Simulation summary

crystal; symmetry; case; functional; remark; result; lab value
cubic AlP; -; structure relaxed at the r²SCAN level; DFT-HSE06; -; calculated electronic band gap 2.3 eV; band gap 2.45 eV (300 K, indirect absorption edge)
Eu2W3O12; C2/c; -; r2SCANh; -; magnetization M 0.7 μ_B/atom; -
zircon-type O4PTm; -; -; vdW-DF2; -; "elastic stiffness c33 350 GPa; elastic stiffness c44 77.1 GPa; elastic stiffness c66 22.1 GPa"; C44 67 GPa (zircon, earlier measurement), C66 16 GPa (zircon, earlier measurement)
AgI3O9Pd; P-1, #2; -; PBE0; -; volume 17 Å^3/atom; volume 15.61 Å³/atom (173 K, diffraction)
CsLaO12P4; P2_1, #4; -; r2SCAN+rVV10; -; volume 16 Å^3/atom; volume 16.23 Å³/atom (293 K, diffraction)
Ba2ClCsS4Sn; P2_1/c, #14; -; HSEsol; -; formation enthalpy -1.7 eV atom⁻¹; -
S11Ta2Tl4; P-1, #2; structure relaxed with r2SCAN+rVV10; B3LYP; -; calculated direct gap Eg^dir 2.63 eV; -
wolframite-type MgO4W; P2/c, #13; -; DFT-r2SCAN; -; volume 11 Å^3/atom; volume 10.98 Å³/atom (diffraction)
beta-MgMoO4; C2/m, #12; -; vdW-DF2; -; "cell length a 10.483 Å; b-axis lattice constant 9.481 Å; unit-cell parameter c 7.146 Å; angle between the a and c axes 106.49 deg"; -
cubic B6Si; -; -; vdW-DF2; -; cell length a 4.175 Å; a = 4.13 Å (diffraction)
FeO3Tm; Pnma, #62; -; B3LYP; 4f moments left out; Fe spin moment 3.92 μ_B; -
chalcopyrite AgGaSe2; I-42d; -; RPBE; -; "modulus of elasticity in shear (isotropic) 17.2 GPa; E_iso 45.6 GPa; isotropic Poisson's ratio 0.322; elastic stiffness c11 59.6 GPa; elastic stiffness c12 34.8 GPa; elastic stiffness c13 35.4 GPa"; C11 80.1 GPa (inelastic neutron scattering), C12 51.6 GPa (inelastic neutron scattering), C13 52.6 GPa (inelastic neutron scattering)